Computed values

Al₃Y₂BN₆ (space group Cm), at 4.5 gigapascals by r²SCAN => calculated lowest direct bandgap 2.625 eV
Te₂MoO₉ (space group Cmmm) by SevenNet-l3i5 (machine-learned potential) (remark: without LO-TO splitting) => highest optical phonon frequency at Γ 874 cm⁻¹
Na2CoPb2 (space group I41/amd) by GGA-PBE => highest spin moment of any atom 0.850 μB
ordered In₀.₅Ga₀.₂₅Al₀.₂₅N (space group Pm), +2% strain applied along the [001] axis by GGA-PBEsol => strain energy E_s 3.144 meV per atom, uniaxial stress (+ tensile, − compressive) 3.985 GPa
TiMgO₃ (space group P4mm), at 5 gigapascals by LDA => calculated band gap 2.7 eV [experiment: TiMgO3 (geikielite, R-3) at ambient pressure: band gap = 3.7 eV]
ZrSeN₂S (space group I4̄m2) by PET-MAD-S 1.6 (machine-learned potential) => cell volume per atom 16 Å³/atom
PdPtTe₂Se₂ (space group Pm), +2.4% strain applied along the [010] axis by GGA-PBEsol => longest Pd–X distance (X = first-shell neighbor) 2.669 Å, average strain perpendicular to the loading direction -0.857 %
Cu₃N (space group Pm3̄m) by AM05 (remark: without LO-TO splitting) => highest optical phonon frequency at Γ 676 cm⁻¹ [experiment: Cu3N (cubic anti-ReO3, Pm-3m): highest zone-centre phonon = 629.1 cm⁻¹ (film, FTIR reflectivity and transmissivity)]
ordered Cd₀.₈Hg₀.₂S (space group P6₃mc) by GGA-PBEsol => harmonic mean of the directional hole effective masses 0.341 m_0, total energy with respect to the P3m1 configuration with 20% unlike-atom pairs 0.074 meV per atom
ordered Ta₀.₂₅Nb₀.₇₅Se₂ (space group P3m1) by GFN1-xTB (tight binding) => average DOS within approximately ±0.4 eV of the Fermi level 0.984 states/eV per atom
FeLa₂NaO₆ (space group R3̄), (112̄0) biaxial strain, ε = -1% by LAK => net magnetization 0.3 μB/atom
ordered W₀.₅Mo₀.₅O₂ (space group Cm), at 3 gigapascals by PBE+D3(BJ) => longest Mo–X distance (X = first-shell neighbor) 2.054 Å, volumetric strain -4.195 %